| Compound | Symmetry | Case | expt. | Theory | Remark | Result |
|---|---|---|---|---|---|---|
| β-TaNO | - | (001) in-plane biaxial strain of +2% | TaNO (baddeleyite (monoclinic), P21/c): a = 4.967, b = 5.035, c = 5.183 Å (300 K, powder XRD, on the paper's own axes) | DFT (r2SCAN) | - | a 5.070 angstrom; b lattice parameter 5.136 angstrom; c 5.129 angstrom; calculated density 10.68 g/cm^3; mean distance to the closest neighbouring atom 2.056 angstrom; minimum first-shell coordination distance d_min of Ta 2.048 angstrom |
| Ba | Im-3m | - | a = 5.025 Å (293 K), density = 3.59 g/cm³ (bcc, 293 K, X-ray diffraction) | DFT (PBEsol) | - | a 4.879 angstrom; calculated density 3.927 g/cm^3; mean distance to the closest neighbouring atom 4.225 angstrom; shortest distance between barium and a neighbouring atom 4.225 angstrom |
| Mg2CdZnSe4 | P-4m2 | +2% biaxial strain in the (110) plane | - | DFT (r2SCAN) | - | a 4.167 angstrom; c 12.12 angstrom; calculated density 4.284 g/cm^3; mean distance to the closest neighbouring atom 2.556 angstrom; minimum first-shell coordination distance d_min of Cd 2.654 angstrom; first-shell Cd bond distance (max.) 2.654 angstrom |
| monoclinic Ag2CdGeSeTe3 | Cm, #8 | - | - | DFT (r2SCAN) | - | a 8.777 angstrom; b lattice parameter 8.893 angstrom; c 7.630 angstrom; calculated density 5.833 g/cm^3; mean distance to the closest neighbouring atom 2.585 angstrom; conventional unit-cell parameter β 124.5 degrees |
| rhombohedral TaIrCoAl | R3m, #160 | - | - | DFT (PBEsol) | - | a 4.301 angstrom; c 10.52 angstrom; calculated density 13.56 g/cm^3; mean distance to the closest neighbouring atom 2.630 angstrom |
| tetragonal Hf3Nb5Ru4 | I4/mmm, #139 | uniaxial strain ε = +1% along [001] | - | DFT (r2SCAN) | - | a 4.492 angstrom; c 20.63 angstrom; calculated density 11.20 g/cm^3; mean distance to the closest neighbouring atom 2.794 angstrom; minimum first-shell coordination distance d_min of Nb 2.750 angstrom; first-shell Nb bond distance (max.) 3.223 angstrom |
| EuMnSbF | Pmmn | at 3 GPa | - | DFT (PBEsol) | - | a 4.055 angstrom; b lattice parameter 4.112 angstrom; c 8.927 angstrom; calculated density 7.757 g/cm^3; mean distance to the closest neighbouring atom 2.528 angstrom; minimum first-shell coordination distance d_min of F 2.448 angstrom |
| MgY2Rh2 | Immm | at 1.5 GPa | - | DFT (r2SCAN) | - | a 4.195 angstrom; b lattice parameter 5.929 angstrom; c 8.243 angstrom; calculated density 6.608 g/cm^3; mean distance to the closest neighbouring atom 2.755 angstrom; minimum first-shell coordination distance d_min of Rh 2.639 angstrom |
| monoclinic Ag2HgGeS2Te2 | C2, #5 | - | - | DFT (r2SCAN) | - | a 13.40 angstrom; b lattice parameter 5.975 angstrom; c 5.966 angstrom; calculated density 6.189 g/cm^3; mean distance to the closest neighbouring atom 2.462 angstrom; conventional unit-cell parameter β 114.8 degrees |
| rhombohedral ordered In0.4Al0.6As0.6P0.4 | R3m, #160 | (0001) in-plane biaxial strain of -1% | - | DFT (r2SCAN) | - | a 4.040 angstrom; c 50.17 angstrom; calculated density 4.196 g/cm^3; mean distance to the closest neighbouring atom 2.430 angstrom; minimum first-shell coordination distance d_min of As 2.459 angstrom; first-shell As bond distance (max.) 2.635 angstrom |
| Ga3AlP2Sb2 | R3m | -1.2% uniaxial strain along [11-20] | - | DFT (r2SCAN) | - | a 4.112 angstrom; c 40.37 angstrom; calculated density 4.602 g/cm^3; mean distance to the closest neighbouring atom 2.455 angstrom; minimum first-shell coordination distance d_min of Ga 2.368 angstrom; first-shell Ga bond distance (max.) 2.654 angstrom |
| Sc3Al2N5 | R-3m | - | - | hybrid DFT (HSE06) | - | a 3.061 angstrom; c 37.19 angstrom; calculated density 4.272 g/cm^3; mean distance to the closest neighbouring atom 2.139 angstrom; minimum first-shell coordination distance d_min of N 2.097 angstrom; first-shell N bond distance (max.) 2.204 angstrom |
| GaAl4N5 | I4/m | +1% uniaxial strain along [001] | - | DFT (r2SCAN) | - | a 6.428 angstrom; c 4.114 angstrom; calculated density 4.840 g/cm^3; mean distance to the closest neighbouring atom 2.008 angstrom; minimum first-shell coordination distance d_min of N 1.998 angstrom; first-shell N bond distance (max.) 2.075 angstrom |
| trigonal YAgS2 | P3m1, #156 | - | - | DFT (r2SCAN) | - | a 4.033 angstrom; c 6.634 angstrom; calculated density 4.637 g/cm^3; mean distance to the closest neighbouring atom 2.568 angstrom; average distance from S to its 4 nearest neighbors 2.661 angstrom |
| zinc-blende cadmium oxide | - | at p = 9 GPa | CdO (rock-salt, Fm-3m) at ambient pressure: density = 8.15 g/cm³ | DFT (r2SCAN) | - | a 4.975 angstrom; calculated density 6.928 g/cm^3; mean distance to the closest neighbouring atom 2.154 angstrom; minimum first-shell coordination distance d_min of Cd 2.154 angstrom; first-shell Cd bond distance (max.) 2.154 angstrom; dilatation ΔV/V -6.861 % |
| tetragonal ordered Si0.1Ge0.9 | I-4m2, #119 | - | - | hybrid DFT (HSE06) | - | a 4.001 angstrom; c 28.28 angstrom; calculated density 5.000 g/cm^3; mean distance to the closest neighbouring atom 2.446 angstrom; minimum first-shell coordination distance d_min of Ge 2.422 angstrom; first-shell Ge bond distance (max.) 2.459 angstrom |
| hexagonal vanadium monoselenide | P6_3/mmc, #194 | uniaxial strain ε = -2% along [0001] | unstrained VSe (hexagonal, P63/mmc): a = 3.587, c = 5.989 Å | DFT (r2SCAN) | not the ground state | a 3.808 angstrom; c 6.075 angstrom; calculated density 5.654 g/cm^3; mean distance to the closest neighbouring atom 2.672 angstrom; minimum first-shell coordination distance d_min of Se 2.672 angstrom; first-shell Se bond distance (max.) 2.672 angstrom |
| monoclinic ordered ZnGeP1.5Sb0.5 | C2, #5 | uniaxial strain ε = -2.4% along [010] | - | hybrid DFT (HSE06) | - | a 12.46 angstrom; b lattice parameter 5.485 angstrom; c 5.703 angstrom; calculated density 4.671 g/cm^3; mean distance to the closest neighbouring atom 2.380 angstrom; minimum first-shell coordination distance d_min of Sb 2.583 angstrom |
| orthorhombic K2Li4BiSb | Pmm2, #25 | uniaxial strain ε = -0.75% along [001] | - | hybrid DFT (HSE06) | - | a 4.802 angstrom; b lattice parameter 7.170 angstrom; c 6.550 angstrom; calculated density 3.215 g/cm^3; mean distance to the closest neighbouring atom 2.970 angstrom; minimum first-shell coordination distance d_min of K 3.489 angstrom |
| tetragonal SrGaAlS4 | P4/nbm, #125 | - | - | hybrid DFT (HSE06) | - | a 7.491 angstrom; c 5.957 angstrom; calculated density 3.105 g/cm^3; mean distance to the closest neighbouring atom 2.388 angstrom |
| orthorhombic Ti4N3 | Cmmm, #65 | - | - | DFT (r2SCAN) | - | a 5.955 angstrom; b lattice parameter 8.405 angstrom; c 3.000 angstrom; calculated density 5.165 g/cm^3; mean distance to the closest neighbouring atom 2.074 angstrom; minimum first-shell coordination distance d_min of Ti 2.057 angstrom |
| trigonal AcF2I | P-3m1, #164 | uniaxial strain ε = -0.8% along [1-100] | - | r²SCAN+D3(BJ) | - | a 4.330 angstrom; c 11.80 angstrom; calculated density 6.754 g/cm^3; mean distance to the closest neighbouring atom 2.736 angstrom; minimum first-shell coordination distance d_min of I 3.417 angstrom; first-shell I bond distance (max.) 3.582 angstrom |
| HgZn3Se2Te2 | P3m1 | +1.5% uniaxial strain along [11-20] | - | DFT (r2SCAN) | - | a 4.227 angstrom; c 14.01 angstrom; calculated density 6.139 g/cm^3; mean distance to the closest neighbouring atom 2.563 angstrom; minimum first-shell coordination distance d_min of Te 2.616 angstrom; first-shell Te bond distance (max.) 2.772 angstrom |
| tetragonal Pb4CdTe5 | I4/m, #87 | - | - | DFT (r2SCAN) | - | a 10.17 angstrom; c 6.485 angstrom; calculated density 7.819 g/cm^3; mean distance to the closest neighbouring atom 3.130 angstrom; average distance from Te to its 6 nearest neighbors 3.227 angstrom |
| rhombohedral ordered NaSn0.5Ge0.5Br3 | R3, #146 | - | - | DFT (PBEsol) | - | a 7.358 angstrom; c 19.64 angstrom; calculated density 3.877 g/cm^3; mean distance to the closest neighbouring atom 2.822 angstrom |
| monoclinic MoTiSiGe3 | C2, #5 | - | - | DFT (r2SCAN) | - | a 4.842 angstrom; b lattice parameter 8.616 angstrom; c 4.958 angstrom; calculated density 7.171 g/cm^3; mean distance to the closest neighbouring atom 2.561 angstrom; conventional unit-cell parameter β 119.2 degrees |
| tetragonal magnesium germanium nitride | I-42d, #122 | (110) in-plane biaxial strain of -2.4% | unstrained MgGeN2 (Pna21): density = 4.41 g/cm³ (X-ray density, X-ray powder diffraction) | DFT (r2SCAN) | - | a 4.666 angstrom; c 8.371 angstrom; calculated density 4.558 g/cm^3; mean distance to the closest neighbouring atom 1.902 angstrom; minimum first-shell coordination distance d_min of Mg 2.049 angstrom; first-shell Mg bond distance (max.) 2.073 angstrom |
| monoclinic Ta9Sn2Pb | C2/m, #12 | - | - | DFT (PBEsol) | - | a 9.775 angstrom; b lattice parameter 6.202 angstrom; c 7.406 angstrom; calculated density 15.64 g/cm^3; mean distance to the closest neighbouring atom 2.874 angstrom; conventional unit-cell parameter β 101.3 degrees |
| WC-type molybdenum phosphide | - | - | a = 3.23 Å (hP2), density = 7.34 g/cm³ | DFT (r2SCAN) | - | a 3.237 angstrom; c 3.180 angstrom; calculated density 7.304 g/cm^3; mean distance to the closest neighbouring atom 2.454 angstrom; shortest distance between molybdenum and a neighbouring atom 2.454 angstrom |
| rhombohedral Lu2AsBi | R-3m, #166 | (0001) in-plane biaxial strain of -1.2% | - | DFT (r2SCAN) | - | a 4.119 angstrom; c 21.00 angstrom; calculated density 10.24 g/cm^3; mean distance to the closest neighbouring atom 2.906 angstrom; minimum first-shell coordination distance d_min of As 2.857 angstrom; first-shell As bond distance (max.) 2.857 angstrom |
| tetragonal Ti3In | I4/mmm, #139 | - | - | DFT (r2SCAN) | - | a 4.052 angstrom; c 8.771 angstrom; calculated density 5.961 g/cm^3; mean distance to the closest neighbouring atom 2.865 angstrom; minimum first-shell coordination distance d_min of Ti 2.865 angstrom; first-shell Ti bond distance (max.) 2.985 angstrom |
| HfPdZn2 | F-43m | - | - | DFT (r2SCAN) | - | a 6.320 angstrom; calculated density 10.94 g/cm^3; mean distance to the closest neighbouring atom 2.737 angstrom |